DFT results

compound  symmetry  functional  volume [Å³ per atom]  expt.
BiAgCa  P63mc  r2SCAN+rVV10  26.1  -
BeLiBO3  P21/c  r2SCAN+rVV10  8.1  BeLiBO3 (P-1): volume 8.54 Å³/atom (293 K, diffraction)
GaTmS3  P21/m  HSE06+D3  23.4  -
Sc3InS  Pnma  r2SCAN+rVV10  21.5  -